First-principles data

| formula | symmetry | system | method | remark | ω_max(Γ) [1/cm] | measured |
|---|---|---|---|---|---|---|
| O₃ScY | R32 | - | SevenNet-l3i5 (machine-learned potential) | without LO-TO splitting | 580 | - |
| CdZnSe2 | R3m | - | PBEsol+D3 | without LO-TO splitting | 231 | - |
| BiSb | R3m | +3% [0001] uniaxial strain | MACE-MPA-0 (machine-learned potential) | doubtful: it relaxed to a cell whose proportions differ from the given one's by over 8%; without LO-TO splitting | 139 | - |
| L10 FeNi | P4/mmm | +5.4% shear deformation between [110] and [001] | DFT (PBEsol) | without LO-TO splitting | 312 | - |
| Ca₂Cl₅Hf₂Si | Immm | - | PET-OMAD-S (machine-learned potential) | without LO-TO splitting | 470 | - |
| SeSnTe | - | two-dimensional crystal, biaxial strain ε_∥ = +1.2% | DFT (LDA) | without LO-TO splitting | 216 | - |
| MnTe | Fm3̄m | - | DFT (LDA) | not the ground state; without LO-TO splitting | 179 | MnTe (F-43m): highest zone-centre phonon 190 cm⁻¹ (film, 17 K, Raman scattering) |
| InTe | - | two-dimensional crystal, biaxial strain ε_∥ = -1% | PET-OMAD-S (machine-learned potential) | without LO-TO splitting | 203 | - |
| CaO₁₂Sb₄Sr | P3̄1m | - | MACE-MPA-0 (machine-learned potential) | without LO-TO splitting | 642 | - |
| NiSn₂Zn | P3̄m1 | - | SevenNet-l3i5 (machine-learned potential) | without LO-TO splitting | 211 | - |
| InSe | I4/mcm | - | PET-OMAD-S (machine-learned potential) | without LO-TO splitting | 230 | InSe (gamma (layered), R3m): highest zone-centre phonon 227 cm⁻¹ (Raman) |
| Al₄AsP₂Sb | Cm | - | DFT (PBE) | without LO-TO splitting | 412 | - |